DFT results

Experiment gives C19H14F6N2 (P-1) a = 8.858, b = 9.351, c = 11.404 Å (single crystal, 90 K, single-crystal X-ray diffraction, on the paper's own axes). HSE06+D3 predicts that C₁₉H₁₄F₆N₂ [No. 2] (at 1 GPa) has a lattice parameter a of 8.941 Å, a unit-cell edge length b of 8.733 Å, a c-axis length of 11.18 Å, a theoretical density of 1.649 g/cm^3, a mean NN distance of 1.187 Å and a shortest C–X distance (X in the first shell) of 1.075 Å.
BEEF-vdW gives Au₂AgCu₂Ga₂ [No. 12] a theoretical band gap of 0.00 eV.